With HISS, we obtain for Cu3 Ni1 (1 1 0) in P4/mmm (7.1 Å thick film) a calculated electronic band gap of 0.00 eV. Experimentally, bulk Cu0.75Ni0.25 (alloy, Fm-3m) has a band gap of 0 eV (metallic, no gap).

Calculations on Ge1 Si5 (0 1 0) in P2_1/m (7.7-Å-thick slab passivated with hydrogen) with PBEsol yield a calculated electronic band gap of 1.11 eV.

Calculations on ordered Hf0.5Zr0.5AsS in Imm2 with HSE06 yield a calculated electronic band gap of 0.00 eV.

With TASK, we obtain for ScIr2Ga4 in R-3m a calculated electronic band gap of 0.00 eV.

With r2SCAN, we obtain for ordered In0.25Ga0.75P0.25As0.75 (11-20) in R3m (10.1 Å thick film) a calculated electronic band gap of 1.12 eV.

With HSE06, we obtain for the (110) surface of ZnPo in F-43m (6.7 Å film) a calculated electronic band gap of 1.70 eV.

With PBEsol+DMFT, we obtain for HfRhCoGa in F-43m a calculated electronic band gap of 0.00 eV.

Calculations on Ba2 La1 O3 (0 1 0) in Immm (10.6 Å thick film) with HSE06 yield a calculated electronic band gap of 0.00 eV.

Calculations on ordered Ba0.5Sr1.5NiH4 in Amm2 with PBEsol yield a calculated electronic band gap of 0.30 eV.

With MS-PBEl, we obtain for Al2 Se1 Si1 (1 1 0) in I-42d (4.0 Å thick film) a calculated electronic band gap of 1.61 eV.

With r2SCAN, we obtain for Al6 Cu1 Rh5 (0 0 1) in Immm (19.1 Å thick film) a calculated electronic band gap of 0.00 eV.

With HSE06, we obtain for Mn5 Ta4 W1 (1 1 0) in P4/mmm (8.5 Å thick film) a calculated electronic band gap of 0.00 eV.

With rVV10, we obtain for 16H polytype of cadmium diiodide in P6_3mc a calculated electronic band gap of 1.98 eV. Measurements on CdI2 (phase not stated) find a band gap of 3.1 eV (bulk).

Calculations on Ge1 Sc5 Te5 (1 0 0) in C2/m (6.0 Å thick film) with HISS yield a calculated electronic band gap of 0.00 eV.

Calculations on the (100) surface of CsRbPdSe2 in Imm2 (7.6 Å film) with HSE06 yield a calculated electronic band gap of 0.95 eV.

Calculations on eta-Ti3N2 (11-20) (8.9 Å thick film) with PBEsol yield a calculated electronic band gap of 0.00 eV.

Calculations on Ti in R-3m with HSE06 yield a calculated electronic band gap of 0.00 eV. When Ti (P63/mmc) is measured, the band gap is 0 eV (a metal, no gap).

With HSE06, we obtain for Mg4 Sn3 (0 0 1) in Immm (11.3 Å thick film) a calculated electronic band gap of 0.00 eV.

Calculations on Ga1 Mg1 Nb1 Os1 (1 1 0) in F-43m (11.0 Å thick film) with HISS+SOC yield a calculated electronic band gap of 0.00 eV.

With HSEsol, we obtain for Ca1 P1 Zn1 (0 0 1) in C2/m (12.5 Å thick film) a calculated electronic band gap of 1.22 eV.

Calculations on ordered Ta0.5Nb0.5As0.25P1.75 in P1 with PBEsol+DMFT yield a calculated electronic band gap of 0.00 eV.

With HSE06+D3, we obtain for an atomically thin sheet of Br1 F6 Hg1 P1 in P1 (2-layer-thick film) a calculated electronic band gap of 1.12 eV.

Calculations on K1 O4 Rb2 Tc1 (1 0 0) in I-4 (6.3 Å thick film) with SCAN+rVV10 yield a calculated electronic band gap of 0.82 eV.

Calculations on the (10-10) surface of Zr3IrNi2Zn3 in P-62m (6.1 Å film) with vdW-DF2 yield a calculated electronic band gap of 0.00 eV.

Calculations on a (010) thin film of Au1 Pd6 Zn2 (~11 Å thick ({001} of the parent tetragonal lattice), outermost Pd replaced by Cu) with HSE06 yield a calculated electronic band gap of 0.00 eV.

With rMS-RPBEl, we obtain for an atomically thin sheet of S3 Se1 Sn1 Zr1 in Pmn2_1 (5-layer-thick film) a calculated electronic band gap of 0.24 eV.

With PBEsol+SOC, we obtain for Li2 N2 U1 in P-3m1 a calculated electronic band gap of 0.00 eV.

Calculations on ordered InSe0.5S0.5 (1 0 0) in Pmn2_1 (10.1 Å thick film) with HISS+SOC yield a calculated electronic band gap of 2.18 eV.

With r2SCAN, we obtain for Co2 Fe4 Ti7 in C2/m (remark: doubtful) a calculated electronic band gap of 0.00 eV.

Calculations on Mo1 Re1 Se6 Ta1 in Cm with rVV10 yield a calculated electronic band gap of 0.52 eV.

With HISS, we obtain for 2H-silver aluminium oxide (10-10) (7.5 Å thick film) a calculated electronic band gap of 3.16 eV. Experiment gives bulk AgAlO2 (β, cristobalite type) a band gap of 2.83 eV.

With HSE06, we obtain for O8 Ti1 V1 W2 (1 0 0) in Imm2 (10.1 Å thick film) (remark: doubtful) a calculated electronic band gap of 0.25 eV.